formula, space group, case, experiment, method, remark, result
AuCo2NiSn4, No. 10, -, -, PET-OMat-S (machine-learned potential), -, E_f -0.12 eV/atom
Ru2Pt, Immm, "(010) surface, 3.8 Å film", -, r2SCAN meta-GGA, -, surface formation energy 2.95 J m⁻²
K2MgH4, I4/mmm, "O substituting for H (2-fold site), under +3.6% of biaxial strain in the (001) plane, 5% O", -, DFT (PBEsol), -, net magnetic moment of the simulation cell (spin only) 0.999 μ_B; max. atomic spin moment m_s 0.121 μ_B
LaYNb2O8, No. 5, "Mo_Nb (site 1 of 2), 1 out of 4", -, HSE06@PBE, -, computed widest band gap in the vicinity of the Fermi level 2.804 eV; computed ε(lowest unoccupied) − ε(highest occupied) 1.659 eV; net magnetic moment of the simulation cell (spin only) 1 μ_B; max. atomic spin moment m_s 0.724 μ_B
lanthanum lutetium oxide, No. 156, "(11-20)-oriented surface, film thickness 7.5 Å", "LaLuO3 (Pnma): optical gap 5.6 eV (at an unstated temperature, on a single crystal)", HSE06@PBE, -, computed band gap E_g 4.37 eV
zinc telluride, No. 216, -, volume 28.22 Å³/atom (diffraction), PBE+D3, -, average volume per atom 28.9 A^3/atom
Sc2AlN3, No. 71, "(001)-oriented surface, film thickness 4.6 Å", -, PET-OMat-S (machine-learned potential), -, surface formation energy 2.81 J m⁻²
CsCl-type CsBr, Pm-3m, "(110) surface, 9.0 Å film", -, DFT (PBEsol), -, ⟨d_NN⟩ 3.643 Å; geometric slab thickness excluding atomic radii 5.949 Å; min. internuclear distance 3.631 Å
Mn2NbVO7, Cm, -, -, DFT (PBEsol), -, "reciprocal of the direction-averaged inverse hole effective mass 1.206 m_e; Voigt–Reuss–Hill shear modulus 32.78 GPa; modulus of elasticity (Hill average) 89.29 GPa; highest Γ-point phonon frequency of the simulation cell 846.5 1/cm; max. atomic spin moment m_s 3.792 μ_B; energy of mixing ΔE_mix (reference states: Mn2V2O7 and Mn2Nb2O7, both in space group C2/m) 0.890 meV per atom"
SnGe, No. 166, "(0001)-oriented surface, H-terminated 14.4 Å slab", -, DFT (PBE), doubtful, density of states within about 0.2 eV of the Fermi energy 0.031 states/eV per atom
In2SeS, No. 164, -, -, SevenNet-0+D3(BJ) (machine-learned potential), -, C44 8.10 GPa
Si4C3Ge, No. 38, "Ga_Si (next to 4 C), 1 out of 16", -, DFT (PBEsol), -, density of states within about 0.4 eV of the Fermi energy 0.081 states/eV per atom
K3MgCd2F9, No. 164, -, -, r2SCAN meta-GGA, -, E_f -2.99 eV/atom
rhombohedral boron nitride, -, "free-standing 2D crystal, thickness of 4 layers", -, DFT-LDA, -, cleaving energy 0.16 J m⁻²
MoRu3, No. 194, "(0001)-oriented surface, film thickness 4.3 Å", -, DFT (PBE), -, work function Φ 4.81 eV
wurtzite CdSe, P63mc, "(11-20) surface, 6.4 Å film", -, PBE+D3(BJ), -, surface formation energy 0.46 J m⁻²
ZrSiC2, P3m1, -, -, DFT (PBE), doubtful: it includes the strain energy of another functional's geometry, E_f -0.07 eV/atom
In3GaTe2Se2, No. 156, "Hg_In (next to 1 In and 3 Te), 1 out of 12", -, PBE+D3(BJ), "doubtful: the moment doesn't fit the electron count, so bands are partly filled on this k-mesh", computed ε(lowest unoccupied) − ε(highest occupied) 0.000 eV
w-aluminium nitride, -, -, "band gap 6.2 eV (adamantine, 300 K)", HSE06@PBE, -, computed band gap E_g 5.54 eV
HfZrSe2Te2, No. 10, "free-standing 2D crystal, thickness of 2 layers", -, r²SCAN+D3(BJ)-ATM+SOC, doubtful, work function Φ 4.96 eV
Ga3AlP4, No. 25, "neutral Al_P (next to 4 Ga), 32-atom host supercell", -, PBE+D3(BJ), "doubtful: the moment doesn't fit the electron count, so bands are partly filled on this k-mesh", computed widest band gap in the vicinity of the Fermi level 0.808 eV; computed ε(lowest unoccupied) − ε(highest occupied) 0.000 eV
Cs3TaO8, I-42m, "F substituting for O (site 1 of 2), 1 in 16", -, r2SCAN meta-GGA, -, net magnetic moment of the simulation cell (spin only) 1 μ_B; max. atomic spin moment m_s 0.426 μ_B
WCrSi4, No. 12, "neutral V_Cr, 36-atom host supercell", -, r2SCAN meta-GGA, "doubtful: the average over energy may be far from the value at the Fermi level itself, and can even change the other way", density of states within about 0.4 eV of the Fermi energy 0.126 states/eV per atom
BiSb3Te3Se3, -, sheet, -, HSE06 hybrid DFT, -, E_vac − E_CBM 4.64 eV
cubic double perovskite Ba2NaOsO6, -, -, -, WC, -, max. atomic spin moment m_s 0.004 μ_B
PbGeSi14, No. 111, "neutral Ge_i, relative to the pure elements, supercell of 32 atoms", -, DFT (PBE), doubtful: it includes the strain energy of another functional's geometry, ΔE_f 2.45 eV
Mo2Te3S, No. 8, "free-standing 2D crystal, thickness of 2 layers", -, rev-vdW-DF2, doubtful, IP 5.41 eV
FeCoB2, No. 11, -, -, PET-OMat-S (machine-learned potential), -, E_f -0.36 eV/atom
SnC2Si2, Cm, -, -, DFT-LDA, -, average volume per atom 14.0 A^3/atom
CaTiO3, R-3, -, "CaTiO3 (orthorhombic perovskite, Pnma): band gap 3.5 eV", r²SCAN+rVV10, -, computed band gap E_g 4.07 eV
In5Ga3N8, No. 81, -, -, DFT (PBE), -, lattice parameter along the a axis 4.873 Å; unit-cell edge length c 9.661 Å; calculated density 6.481 g/cm3; ⟨d_NN⟩ 2.046 Å; average nearest-neighbor distance around In (CN = 4) 2.180 Å
LiBaPdH3, No. 194, -, -, DFT (PBE), -, E_f -0.44 eV/atom